crystal & space group & functional & cell volume per atom [Å³/atom] & experiment \\
\hline
tetragonal Gd2Ge2O7 & P41212 & r²SCAN & 13.5 & Gd2Ge2O7 (P1): volume = 13.02 Å³/atom (diffraction) \\